monoclinic Ba₂O₆PbRu [C2/m]
functional: revTPSS
calculated band gap: 0.00 eV

4H-CSi, (0001) biaxial strain, ε∥ = +2%, ε⊥ = 0
functional: WC
calculated band gap: 2.07 eV
observed: unstrained CSi (4H, P63mc): band gap = 3.2 eV (scanning tunnelling spectroscopy)

Ga4Se3Te3, sheet, on the lattice of Sb4Se3Te3
functional: HSE06
remark: doubtful: a control may not isolate what it is meant to, or may not be quite as described
calculated band gap: 0.82 eV

cubic CuIn [Pm3̄m]
functional: PW91
calculated band gap: 0.00 eV

hexagonal AsI₂RbSr₂ [P6̄m2]
functional: GW (G0W0 from LDA)
calculated band gap: 1.35 eV

trigonal Ba₂Bi₂Te₅ [P3̄m1], at the lattice parameters of Pb₂Bi₂Te₅
functional: HSE06
calculated band gap: 0.00 eV

rhombohedral GaInSe₂ [R3m]
functional: HSE06@PBE
calculated band gap: 0.78 eV

cubic Ba₂O₆TiZr [Fm3̄m], under uniaxial strain of -1.5% in the [111] direction, other dimensions fixed
functional: GW (G0W0 from PBE)
calculated band gap: 3.72 eV
observed: unstrained Ba2O6TiZr (alloy, Pm-3m): band gap = 3.3 eV (diffuse reflectance)